Compound & Symmetry & Method & Volume [Å^3/atom] & experiment \\
\hline
KNaSe & F-43m & PBEsol & 31.7 & KNaSe (Pnma): volume 28.00 Å³/atom (diffraction) \\
AgSb$_3$ & Pm$\bar{3}$m & PBE & 25.7 & - \\
BeFeNiSi & F-43m & PET-OMat-S (machine-learned potential) & 9.8 & - \\
2H-tungsten ditelluride & P6$_3$/mmc & optB88-vdW & 27.3 & - \\
Ni2Ga3 & P-3m1 & PBE & 14.2 & volume 13.89 Å³/atom (diffraction) \\
CsRbNa4B2O6 & Pmm2 & PBE & 14.7 & - \\
ordered PbTe$_{0.75}$Se$_{0.25}$ & Pm$\bar{3}$m & GFN1-xTB (tight binding) & 29.2 & - \\
ordered ScIn$_{0.5}$Ga$_{0.5}$O$_3$ & R3 & MACE-MPA-0+D3(BJ) (machine-learned potential) & 11.5 & - \\
ordered Ga$_{0.5}$Al$_{0.5}$As$_{0.5}$Sb$_{0.5}$ & P3m1 & SevenNet-l3i5 (machine-learned potential) & 27.1 & - \\
alpha-molybdenum diboride & P6/mmm & r2SCAN & 8.8 & volume 8.27 Å³/atom (diffraction) \\
Al$_3$ScO$_6$ & R3 & PBE & 9.5 & - \\
ordered InSb$_{0.75}$As$_{0.25}$ & I$\bar{4}$2m & PBEsol & 25.6 & - \\